Simulation summary

## KNb3O8 (P2_1/m), zirconium-on-niobium substitution (ZrNb) (4-fold site), site fraction 1/12
r2SCAN results
M_tot per cell: 1 μ_B
maximum local spin moment: 0.185 μ_B

## Zr6MnIn2 (P-62m), neutral native zirconium interstitial (Zr_i), 27 atoms/cell
MS-PBEl results
N(E) within ~0.4 eV of EF: 0.994 states/eV per atom

## Hf2MoGa5 (I4/mmm), neutral vacancy on the gallium sublattice (VGa) (next to 6 Ga, 4 Hf and 2 Mo), 32 atoms/cell
r²SCAN+SOC results
N(E) within ~0.4 eV of EF: 0.453 states/eV per atom

## YNiAl2 (Cmmm)
PBEsol results
average volume per atom: 18.0 Å³/atom

## RbK2Cu3As2 (R-3m), neutral vacancy on the rubidium sublattice (VRb), 32 atoms/cell
r2SCAN results
average outward displacement of the defect's nearest neighbors: -0.006 Å
max. displacement of host atoms: 0.247 Å

## VMoC (P3m1), rhenium-on-molybdenum substitution (Re_Mo), 25% Re-doped
optB86b-vdW results
N(E) within ~0.4 eV of EF: 0.505 states/eV per atom

## SrMg2PtGe (I4mm), (100) surface, 4.4 Å film
r²SCAN+SOC results
WF: 2.58 eV

## In5GaP3As3 (Cm), neutral fluorine in an interstitial position (F_i), 36-atom cell, μi = μi(pure element)
SevenNet-l3i5 (machine-learned potential) results
E_form: -2.58 eV

## K2TaNbO6 (Cm), zirconium-on-niobium substitution (ZrNb), site fraction 1/4
r²SCAN+D3(BJ) results
remark: doubtful: it includes the strain energy of another functional's geometry
ΔE_sub: 0.47 eV

## SiSbTe3 (R-3)
HSEsol results
optical transition energy (median): 2.667 eV

## KIn5S8 (C2/m), neutral vacancy on the indium sublattice (VIn) (site 3 of 3), 28 atoms/cell
PBEsol+D3(BJ) results
M_tot per cell: 1 μ_B

## Cs2HgI4 (P21), Br substituting for I (site 3 of 4), 1 in 16
DSH results
computed largest energy gap near the Fermi level: 4.383 eV
computed energy separation between the highest filled and lowest empty states: 4.383 eV

## Cu2HfSe2Te (C2/m)
r²SCAN+rVV10 results
remark: doubtful: it includes the strain energy of another functional's geometry
formation energy per atom: -0.74 eV/atom

## zircon-type ScVO4 (I41/amd)
r2SCAN results
average volume per atom: 11.7 Å³/atom
experimental value: volume 11.72 Å³/atom (diffraction)

## TaIr (Pmma), Hf substituting for Ta (site 1 of 2), 1 in 12
HSE06 results
N(E) within ~0.4 eV of EF: 0.602 states/eV per atom

## Ca2ZnTeO6 (R3), scandium-on-calcium substitution (ScCa) (site 1 of 2), site fraction 1/6
PBEsol results
unit-cell edge length a: 5.503 Å
c: 13.90 Å
average of the 6 shortest interatomic distances from the doping site: 2.155 Å
relative change in volume per atom: 1.738 %

## Sr4PbSe5 (I4/m), neutral Pb-on-Sr antisite, 30-atom cell
r²SCAN0 results
computed largest energy gap near the Fermi level: 3.830 eV
computed energy separation between the highest filled and lowest empty states: 3.830 eV

## Ca2Pt3NiSi4 (P-4m2), neutral vacancy on the platinum sublattice (VPt) (4-fold site), 30-atom cell, μi = μi(pure element)
HSE06 results
remark: doubtful: it includes the strain energy of another functional's geometry
E_form: 2.81 eV

## Sc2V2AsP3O16 (Cm)
r2SCAN results
average volume per atom: 11.5 Å³/atom

## HfZr2NbZn8 (Cm), neutral vacancy on the zirconium sublattice (VZr) (next to 1 Nb, 12 Zn and 3 Zr), 36-atom cell, μi = μi(pure element)
r2SCAN results
E_form: 1.85 eV

## SrTa4O11 (P6_322), selenium-on-oxygen substitution (SeO) (site 2 of 3), site fraction 1/22
optB86b-vdW results
remark: doubtful: it includes the strain energy of another functional's geometry
ΔE_sub: 5.27 eV

## CsGaBiH (P3m1), (11-20)-oriented surface, 9.1 Å thin film
LDA results
E_vac − E_VBM: 3.96 eV

## Al8PAs3Sb4 (Pm), neutral Sb vacancy (site 4 of 4), 32-atom cell
r2SCAN results
remark: doubtful
M_tot per cell: 0.333 μ_B
maximum local spin moment: 0.044 μ_B

## BaMgAu2Al2 (P-3m1), (11-20)-oriented surface, 9.0 Å thin film
mBEEF results
N(E) within ~0.2 eV of EF: 0.400 states/eV per atom